Simulation summary

crystal; symmetry; method; atomic volume [A^3/atom]; observed
cubic CoSe2; Pa-3; PET-MAD-S 1.6 (machine-learned potential); 16.4; volume = 16.76 Å³/atom (diffraction)
O6 Ti1 Zr2; P-3m1; MACE-MPA-0 (machine-learned potential); 10.8; -